Simulation summary

* C2 Si1 Ta1 (P6_3mc, hexagonal): MACE-MPA-0 (machine-learned potential) Voigt–Reuss–Hill shear modulus 55.70 GPa, polycrystalline Young's modulus (Hill) 150.0 GPa, elastic tensor component C11 267.5 GPa, elastic tensor component C12 115.3 GPa, elastic tensor component C13 117.5 GPa, elastic tensor component C33 234.2 GPa
* Al3P2As (P3m1), neutral P interstitial, under -1.2% of biaxial strain in the (0001) plane ({111} on the underlying cubic axes), 24-atom cell: GGA-PBEsol largest atomic shift in the host crystal 0.757 Å
* C3 Si8 Sn1 (Cm, monoclinic): LDA theoretical band gap Eg 0.00 eV
* (001)-oriented alpha-WSi2 surface, 11.7 Å thick: optB88-vdW (remark: doubtful: it includes the strain energy of another functional's geometry) surface energy γ 2.50 J/m²
* ordered Ta0.5Nb0.5S2, 2D form: BLYP theoretical band gap Eg 0.00 eV
* (0001)-oriented ordered Si0.5Ge0.5 surface (R-3m, rhombohedral), H-terminated 6.4 Å slab: GGA-PBEsol ionisation energy 4.74 eV
* Cd1 Sr1 (Pm-3m, cubic): r²SCAN volume per atom 32.9 Å³ per atom [measured: volume = 32.07 Å³/atom (diffraction)]
* Br1 P1 Zn2 (P3m1, trigonal): PBE+D3(BJ) formation energy per atom -0.41 eV/atom
* O3 Y2 (R-3c, rhombohedral): HSE06@PBE theoretical band gap Eg 6.16 eV [measured: O3 Y2 (Ia-3): band gap = 5.8 eV]
* (110)-oriented chalcopyrite ZnSnSb2 surface, 4.4 Å thick: revPBE+D3(BJ) (remark: doubtful: it includes the strain energy of another functional's geometry) surface energy γ 0.64 J/m²
* Ag1 Bi1 P2 Se6 (R-3, rhombohedral), 2D form, thickness of 3 layers: LDA (remark: doubtful) ionisation energy 5.78 eV
* C4 Ge1 Si3 Sn2 (P3m1, trigonal), P dopant on a C site (next to 3 Si and 1 Sn), substituted fraction x = 1/16: GGA-PBE unit-cell edge length a 3.480 Å, cell length c 14.50 Å, doped-site bond distance d_avg, averaged over the 4 nearest neighbours 2.435 Å, ΔV_atom/V_atom 2.827 %
* (11-20)-oriented ordered Si0.5Sn0.5 surface (P3m1, trigonal), H-terminated 4.2 Å slab: HSE06@PBE theoretical band gap Eg 2.61 eV
* anti-CdI2-type Ti2O (P-3m1): GGA-PBEsol formation energy per atom -1.93 eV/atom
* (11-20)-oriented H3 I1 Sr2 surface (P-3m1, trigonal), 10.6 Å thick: PET-OMat-S+D3(BJ) (machine-learned potential) surface energy γ 0.59 J/m²
* SrCo2As2 (I4/mmm): GGA-PBE volume per atom 18.3 Å³ per atom
* Mg1 Se1 Sr1 Te1 (R3m, rhombohedral): GGA-PBE theoretical widest band gap in the vicinity of the Fermi level 1.764 eV, theoretical E_LUMO − E_HOMO 1.764 eV
* (010)-oriented As4 Hf1 Mo1 surface (Cm, monoclinic), 6.7 Å thick: GGA-PBEsol work function Φ 4.52 eV
* S3 Ti1 (P2_1/m, monoclinic), 2D form, 1 ML: PBE+D3(BJ) cleavage energy Ecl 0.46 J/m²
* Bi2Sb2S3Te3 (Cm), sheet, 2 layers: PBE+D3(BJ) theoretical minimum direct energy gap 0.480 eV
* Nb1 Se4 W1 (Cm, monoclinic), 2D form, thickness of 3 layers: rev-vdW-DF2 work function Φ 5.60 eV
* (11-20)-oriented As1 Cl1 Mg2 surface (R3m, rhombohedral), 10.9 Å thick: GGA-PBEsol ionisation energy 4.54 eV
* (0001)-oriented Ge1 S2 surface (P3_221, trigonal), 9.2 Å thick: HSE theoretical band gap Eg 2.29 eV [measured: bulk Ge1 S2 (amorphous): optical gap = 3.2 eV (298 K, approximate)]
* RuIr (P4/mmm): WC (remark: doubtful: it includes the strain energy of another functional's geometry) ΔH_mix from the Fm-3m end members Ir and Ru -76.68 meV/atom
* (11-20)-oriented Ge2 Sn1 surface (P-3m1, trigonal), H-terminated 8.6 Å slab: PET-OMat-S (machine-learned potential) surface energy referenced to the bulk and molecular H2 0.278 J/m²
* (001)-oriented rutile SnO2 surface (P4_2/mnm, tetragonal), 4.8 Å thick: r²SCAN (remark: doubtful: it includes the strain energy of another functional's geometry) surface energy γ 2.32 J/m²
* As2 S1 Se2 (Cm, monoclinic), 2D form, thickness of 2 layers: r2SCAN+D3(BJ) (remark: doubtful) electron affinity (EA) 4.25 eV
* Mg4 S1 Se1 Te2 (Pmm2, orthorhombic): GGA-PBEsol (remark: doubtful) hole eff. mass (directional harmonic avg.) 0.702 mₑ
* O6 Si2 Ti1 (C2, monoclinic), P dopant on an O site (site 3 of 3), substituted fraction x = 1/24: LDA (remark: doubtful: it includes the strain energy of another functional's geometry) ΔE_sub 6.48 eV
* Ga1 In1 O3 (R3c, rhombohedral): MACE-MPA-0 (machine-learned potential) elastic tensor component C44 64.39 GPa, Poisson's ratio (Voigt–Reuss–Hill average) 0.308, polycrystalline longitudinal sound velocity 6.180 km/s, polycrystalline shear wave velocity 3.257 km/s, θD from the mean sound velocity 481.3 K
* Ba1 I2 O1 Sr1 (Ima2, orthorhombic): MACE-MPA-0 (machine-learned potential) volume per atom 35.2 Å³ per atom
* (110)-oriented Co1 Cu1 Ni1 surface (I4mm, tetragonal), 5.3 Å thick: r²SCAN density of electronic states g(E) within roughly 0.2 eV on either side of the Fermi level 0.965 states/eV per atom, spin polarization near the Fermi level -68.13 %, largest local magnetic moment (spin contribution) 2.067 μ_B